compound & symmetry & system & method & remark & volume [Å³/atom] & measured \\
\hline
Heusler TiRu$_{2}$Sn & Fm-3m & - & SOGGA11 & - & 16 & - \\
Bi$_{2}$O$_{2}$Se & I4/mmm & +0.5% uniaxial strain along [001] & r²SCAN & - & 19 & unstrained Bi2O2Se (I4/mmm): volume 18.49 Å³/atom (diffraction) \\
AlBP$_{2}$ & P3m1 & at 3 GPa & HSE12 & - & 15 & - \\
CdTa$_{3}$B$_{8}$ & P6/mmm & - & HISS+SOC & doubtful: the cell isn't fully relaxed & 10 & - \\
In$_{5}$As$_{4}$Sb & I-4m2 & +0.8% uniaxial strain along [001] & GGA-PBEsol & - & 29 & - \\
Ge3Si5 & P-4m2 & +3.6% biaxial strain in the (110) plane & GGA-PBEsol & - & 22 & - \\
Li$_{3}$MoO$_{3}$F$_{3}$ & R3 & - & GGA-PBEsol & - & 10 & - \\
MgHf$_{3}$N & Pm-3m & - & GGA-PBEsol & - & 17 & - \\
SrCaMn4P4 & Cmmm & - & HSE & doubtful & 21 & - \\
Fe2CoB2 & P2/m & - & GGA-PBEsol & - & 8 & - \\
NbNi$_{2}$Al & P6$_{3}$/mmc & - & SevenNet-0 (machine-learned potential) & - & 14 & - \\
SrCu$_{2}$O$_{2}$ & I4$_{1}$/amd & -1.6% uniaxial strain along [110] & LDA & - & 14 & - \\
Pt$_{2}$CuIn & Pmmm & - & r²SCAN & - & 15 & - \\
YCo$_{4}$Ga & F-43m & -1% uniaxial strain along [001] & r²SCAN & - & 14 & - \\
Ga$_{3}$PAs$_{2}$ & P3m1 & - & MS2 & - & 22 & - \\
Y$_{2}$Si$_{2}$Se$_{7}$ & C2/m & - & BEEF-vdW & - & 29 & - \\
Na$_{3}$In$_{3}$SeS$_{5}$ & P31m & at 1 GPa & r²SCAN & - & 21 & - \\
W$_{4}$Si$_{3}$Ge$_{5}$ & Imm2 & - & vdW-DF3-opt1 & - & 14 & - \\
RbBiSeTe & R3m & - & GGA-PBEsol & - & 34 & - \\
RbZnAs & P-6m2 & - & vdW-DF3-opt2 & - & 28 & - \\
V$_{2}$CuGa & P4/mmm & - & GGA-PBEsol & - & 13 & - \\
K$_{4}$IBrCl$_{2}$F$_{4}$ & Amm2 & - & r²SCAN & - & 24 & - \\
NaCl-type MgSe & - & -3% uniaxial strain along [111] & GGA-PBEsol & - & 20 & - \\
AgNTi2Zr & P4/mmm & - & GGA-PBEsol & - & 15 & - \\
L12 TiPt3 & Pm-3m & -1% uniaxial strain along [111] & LAK & - & 16 & unstrained TiPt3 (Pm-3m): volume 14.80 Å³/atom (diffraction) \\
ZnPt$_{2}$In & Pmm2 & - & HSEsol & - & 16 & - \\
Hf$_{2}$ZrTiN$_{4}$ & P3m1 & - & r²SCAN & - & 11 & - \\
InGaSe$_{2}$Te & Cm & - & rVV10 & - & 29 & - \\
HfZrSe$_{3}$Te & P3m1 & - & r²SCAN+rVV10 & - & 27 & - \\
Ti3InN & Pm-3m & - & MACE-MPA-0 (machine-learned potential) & - & 15 & - \\
Sr4MgS5 & I4/mmm & - & SOGGA11 & - & 26 & - \\
Y$_{4}$Pb$_{7}$Ge & Cm & - & GGA-PBEsol & - & 27 & - \\